First-principles data

Compound; Symmetry; System; Theory; Theoretical direct gap E_g,dir [eV]; experimental value
BiSbS3; Cm; sheet, 1 layer; HSE06@PBE; 2.168; -
NaYS2; R-3m; -; DFT (PBE); 3.101; -
Y2ScGaN4; R3m; (11-20) surface, 4.9 Å film; DFT (PBEsol); 0.380; -
GaAl3N4(010); Cm; 7.8 Å thin film; GLLB-SC; 4.871; GaAl3N4 (alloy, P63mc): band gap = 5.2 eV (film, doped, 295 K, photoluminescence)
SnGeSe2; Pmc2_1; -; HSE06@PBE; 1.414; -
ZrSn2S6; C2/m; -; HSE06@PBE; 1.892; -
Zn2CdS3; Cmc21; -; r2SCAN meta-GGA; 2.279; -
HfSnO4; Cmmm; (010) surface, 10.3 Å film; DFT (PBEsol); 1.258; -
BaSeS; Cc; -; HSE06@PBE; 2.063; -
LiH(110); Fm-3m; 18.3 Å thin film; HSE06 hybrid DFT; 3.948; -
rhombohedral Al4C3(11-20); R-3m; 5.0 Å thin film; DFT (PBEsol); 0.409; -
TiGeO4(010); Cmmm; 16.3 Å thin film; HSE03; 2.340; -
SnGeS3; P2_1/c; -; HSE06 hybrid DFT; 2.403; band gap = 2.23 eV
LiSrSb(010); Pnma; 4.7 Å thin film; PBE0@PBE; 1.936; -
YNaOS; P3m1; -; HSE06@PBE; 4.895; -
Ge5Si(010); Imm2; hydrogen-terminated film, 6.1 Å thick; HSE06@PBE; 2.113; -
anatase HfO2; I41/amd; (001) surface, 5.3 Å film; HSE06 hybrid DFT; 5.246; bulk HfO2 (monoclinic, P21/c): smallest direct gap = 5.61 eV (powder, 300 K, diffuse reflectance)
GaBP2; P3m1; -; GLLB-SC; 1.369; -
A-type Sc2O3; -; -; DFT-LDA; 3.830; Sc2O3 (Ia-3): band gap = 5.9 eV (single crystal)
SnGeO4; I41md; (110) surface, 9.4 Å film; HSE06@PBE; 3.058; -
wurtzite BeO(10-10); P6_3mc; 7.0 Å thin film; DFT (PBEsol); 5.680; bulk BeO (P63mc): band gap = 10.4 eV
anatase-type ZrO2(100); I4_1/amd; 4.0 Å thin film; HSE06@PBE; 6.004; bulk ZrO2 (monoclinic, P21/c): smallest direct gap = 5.3 eV (electron energy loss spectroscopy)
PbSn4Se5(100); I4/mmm; 4.2 Å thin film; HSE03; 1.760; -
α-TeI; -; atomically thin sheet, 1-layer-thick film; PBE+D3(BJ); 0.824; bulk TeI (α, P-1): optical gap = 1.32 eV (optical)